First-principles data

Q: What does LDA give for MgCaTeSO₈ [P3m1] (remark: doubtful: it includes the strain energy of another functional's geometry)?
A: The E_f is -2.06 eV/atom.

Q: What does r²SCAN give for Mo₂Ti₃C₂N₃ [R3m] (pressure: 12 GPa)?
A: The ΔV/V_0 is -3.621 %.

Q: What does r2SCAN+D3(BJ) give for C₁₄H₁₄N₄O₆ [P1̄] (pressure: 1.5 GPa)?
A: The cell parameter a is 3.486 Å, the b-axis length is 7.312 Å, the cell length c is 12.25 Å, the density is 1.801 g/cm³, the ⟨d_NN⟩ is 1.133 Å and the shortest bond length from H to its first coordination sphere is 1.017 Å.
In the lab, C14H14N4O6 (P-1) shows a = 3.671, b = 7.603, c = 12.478 Å (single crystal, 100 K, single-crystal X-ray diffraction, on the paper's own axes).

Task: estimate the PET-OMat-S (machine-learned potential) result for Ti4Co5Al [P4/mmm].
Answer: E_f -0.45 eV/atom

Task: estimate the GGA-PBEsol result for Ag₂Ba₃Sb₄ [C2/m].
Answer: E_f -0.73 eV/atom

Q: What does DD-r2SCANH give for SnRaLiNaSe₄ [I4̄] (-2.4% (001) biaxial strain)?
A: The calculated electronic band gap is 3.55 eV.

Task: estimate the SG4 result for IrBaK₂O₅ [Immm] (+1% (001) biaxial strain, out-of-plane dimension fixed).
Answer: N(E) within ~0.2 eV of E_F 0.759 states/eV per atom, E_strain 1.961 meV per atom and average of the two in-plane principal stresses (tension taken as positive) 2.236 GPa

Task: estimate the HSE06+D3(BJ) result for W₃NbS₄Se₄ [Imm2].
Answer: N(E) within ~0.4 eV of E_F 0.208 states/eV per atom

Task: estimate the r²SCAN result for AuSbAs [P2₁3].
Answer: V/N 22.8 A^3/atom

Q: What does r²SCAN give for Hf₈Si [I4/mmm]?
A: The N(E) within ~0.2 eV of E_F is 0.882 states/eV per atom, the shear modulus (VRH average) is 52.41 GPa, the Young's modulus E in the Hill approximation is 135.7 GPa, the stiffness matrix element C11 is 186.5 GPa, the stiffness matrix element C12 is 62.07 GPa and the stiffness matrix element C13 is 84.91 GPa.

Task: estimate the r²SCAN result for BiLa₂Te [Cmme] (+1.5% (001) biaxial strain).
Answer: V/N 36.3 A^3/atom

Q: What does MACE-MPA-0+D3(BJ) (machine-learned potential) give for SiH₄ [I4̄3m]?
A: The V/N is 12.3 A^3/atom.

Q: What does PET-OMat-S (machine-learned potential) give for ordered InP₀.₄As₀.₆ [I4̄m2] (+1.6% (110) biaxial strain)?
A: The V/N is 28.8 A^3/atom.

Q: What does r²SCAN give for Bi₂FeF₈ [C2/m]?
A: The max. atomic spin moment m_s is 3.530 Bohr magnetons.

Q: What does GGA-PBEsol give for Sc3Ru2Ga [P4/mmm]?
A: The E_f is -0.63 eV/atom.

Task: estimate the LDA result for Sn₂Au₂Ce [I4/mmm].
Answer: V/N 22.9 A^3/atom

Task: estimate the TASK result for BeMnSe2 [I-42d].
Answer: orientationally averaged effective hole mass (harmonic average) 0.651 mₑ and max. atomic spin moment m_s 4.413 Bohr magnetons

Task: estimate the GGA-PBEsol result for AuCs₅O₂Se [P4/mmm].
Answer: compression modulus 22 GPa

Q: What does r2SCAN+rVV10+SOC give for ReCl₆ [P3̄1m]?
A: The magnetic moment is 0.14 μB/atom.

Q: What does GGA-PBEsol give for Al₃In₄Sb₇ [R3m] (R3m ordered phase, 43% dissimilar pairs)?
A: The V/N is 32.3 A^3/atom.

Task: estimate the MS-PBEl result for WV₂HfO₁₀ [P4] (pressure: 10 GPa).
Answer: strong-absorption edge at α = 10 × 10⁴ cm⁻¹ 3.443 eV, spectral reflectance at 589 nm 21.07 %, n at 589 nm 2.696, imaginary refractive index (589 nm) 0.051, n at 193 nm 2.039 and imaginary refractive index (193 nm) 1.203

Task: estimate the GGA-PBEsol result for CoGe₂ [Cmce] (+4.5% (100) biaxial strain).
Answer: N(E) within ~0.4 eV of E_F 0.520 states/eV per atom, E_strain 41.89 meV per atom and average of the two in-plane principal stresses (tension taken as positive) 9.938 GPa

Task: estimate the r²SCAN result for Ca2Ni6SnC [R-3m].
Answer: N(E) within ~0.2 eV of E_F 0.502 states/eV per atom

Q: What does rVV10 give for Si₂H₇NS [Cc] (-0.75% (001) biaxial strain) (remark: doubtful: the cells may differ in a second way, such as a distortion that only some of them made, so their differences needn't come from the stated change)?
A: The orientationally averaged effective hole mass (harmonic average) is 1.591 mₑ, the E_strain is 0.702 meV per atom and the average of the two in-plane principal stresses (tension taken as positive) is -0.376 GPa.

Q: What does GGA-PBEsol give for BaLi₂SiSe₄ [I4̄2m]?
A: The stiffness matrix element C33 is 48.99 GPa, the stiffness matrix element C44 is 18.38 GPa, the Poisson's ratio (Voigt–Reuss–Hill average) is 0.281, the polycrystalline longitudinal elastic wave velocity v_l is 3.896 km/s, the isotropic aggregate V_S is 2.149 km/s and the Debye characteristic temperature from elastic data is 245.2 K.

Q: What does GGA-PBEsol give for B20 MnSi (+1% (110) biaxial strain, out-of-plane dimension fixed)?
A: The magnetic moment is 0.47 μB/atom.
When unstrained MnSi (P213) is measured, the saturation moment per atom is 0.2 μB (below Curie temperature).

Task: estimate the SevenNet-l3i5 (machine-learned potential) result for ZrNi2Si2 [I4/mmm].
Answer: E_f -0.83 eV/atom

Task: estimate the WC result for LaLuSbBi [R3m] (remark: doubtful: it includes the strain energy of another functional's geometry).
Answer: E_f -1.01 eV/atom

Q: What does r²SCAN give for Ni₅Ta [P4/mmm]?
A: The E_f is -0.05 eV/atom.

Task: estimate the r²SCAN result for BiY₂O₂ [I4/mmm].
Answer: compression modulus 76 GPa

Q: What does QSGW give for Al₂MgGeO₆ [P3̄m1] (-0.8% (0001) biaxial strain)?
A: The calculated electronic band gap is 4.23 eV.

Q: What does SCAN give for AuLaSeSO₈ [P3m1] (remark: doubtful: it includes the strain energy of another functional's geometry)?
A: The E_f is -1.52 eV/atom.